First-principles data

Task: estimate the r2SCAN result for Al2 Cu2 Ir1 Ni1 W2 (space group #115) (same cell size and shape as Ti₂IrNiCu₂Al₂).
Answer: mean distance to the nearest neighbour 2.573 Å and mean distance from the W site to its 14 nearest neighbours 2.766 Å

Task: estimate the LDA result for MnAl intermetallic (space group #221) (+0.8% equibiaxial strain in (110)) (remark: without LO-TO splitting).
Answer: highest zone-center phonon 356 cm⁻¹

Q: What does r2SCAN give for Sr2Au2Zn3Si3 (space group C2)?
A: The calculated band gap is 0.0 eV.

Task: estimate the PET-MAD-S 1.6 (machine-learned potential) result for Cd1 Hg1 Mg1 Te4 Zn1 (space group #6).
Answer: volume 33 Å³ per atom

Task: estimate the rev-vdW-DF2 result for Ca₂Pd₂Ag intermetallic (space group #71).
Answer: density of states within about 0.2 eV of the Fermi level 0.331 states/eV per atom

Q: What does r2SCAN give for D022 NbAl₃ (space group #139) (-0.8% equibiaxial strain in (110))?
A: The calculated band gap is 0.0 eV.
Measurements on unstrained NbAl3 (phase not stated) find a band gap of 0 eV (metallic, no gap).

Q: What does TPSS give for TaNiGa intermetallic (space group #216) (-2% equibiaxial strain in (001))?
A: The energy relative to the unstrained cell is 13.07 meV/atom and the mean in-plane stress, positive in tension is -6.728 GPa.

Q: What does HSE06 give for the platinum germanide PtGe₂ (space group #58) (-2% equibiaxial strain in (001))?
A: The volume is 17 Å³ per atom.
In experiments on unstrained PtGe2 (Pnnm), the volume is 17.39 Å³/atom (diffraction).

Q: What does PBEsol give for the gallium telluride Ga₂Te₅ (space group #87) (-2.4% [001] uniaxial strain)?
A: The energy relative to the unstrained cell is 3.449 meV/atom and the uniaxial stress, positive in tension is -1.531 GPa.

Task: estimate the r2SCAN result for Ba1 S1 Se3 Sr3 (space group #47).
Answer: formation energy -2.4 eV per atom

Q: What does PBEsol give for In1 Li2 S1 Sc1 Se4 Zn1 (space group #8)?
A: The bulk modulus is 39 GPa.

Q: What does r2SCAN give for stannite Cu2ZnSiTe4 (space group I-42m) (+0.75% uniaxial strain along [110])?
A: The lattice constant a is 6.000 Å, the lattice constant c is 11.85 Å, the density is 5.689 g/cm³, the mean distance to the nearest neighbour is 2.572 Å, the shortest distance from Zn to its first shell of neighbours is 2.673 Å and the longest distance from Zn to its first shell of neighbours is 2.682 Å.
In experiments on unstrained Cu2ZnSiTe4 (stannite, I-42m), the density is 5.77 g/cm³ (300 K, X-ray). In experiments on unstrained Cu2ZnSiTe4 (tetragonal, I-42m), a = 5.98, c = 11.78 Å.

Q: What does PBEsol give for TaIrCoAl intermetallic (space group #99)?
A: The lowest optical phonon at the zone centre (negative if imaginary) is 122.5 cm⁻¹, the resistivity from phonons at 300 K (in the basal plane) is 18.58 μΩ cm, the resistivity from phonons at 300 K (along c) is 12.24 μΩ cm, the electron-phonon coupling constant λ is 0.517 and the electrons' mean free path at 300 K is 8.331 nm.

Task: estimate the MACE-MPA-0 (machine-learned potential) result for L12 MnPt3 (space group Pm-3m) (-1% biaxial strain in the (111) plane).
Answer: volume 15 Å³ per atom
As measured, unstrained MnPt3 (Pm-3m) has a volume of 14.80 Å³/atom (diffraction).

Task: estimate the r2SCAN result for the lanthanum sulfide La₂S₃ (space group #167).
Answer: lowest optical phonon at the zone centre (negative if imaginary) 71.43 cm⁻¹, mean lattice thermal conductivity at 300 K 3.479 W/(m K), lattice thermal conductivity across the c axis at 300 K 3.545 W/(m K), lattice thermal conductivity along the c axis at 300 K 3.347 W/(m K) and mean lattice thermal conductivity at 300 K with a single isotope of each element 3.482 W/(m K)
In the lab, La2S3 (phase not stated) shows a thermal conductivity of 2.3 W/(m K) (293 K).

Q: What does CAM-B3LYP+SOC give for the indium titanium oxide In₂Ti₂O₇ (space group #12) (-1% equibiaxial strain in (001))?
A: The volume is 13 Å³ per atom.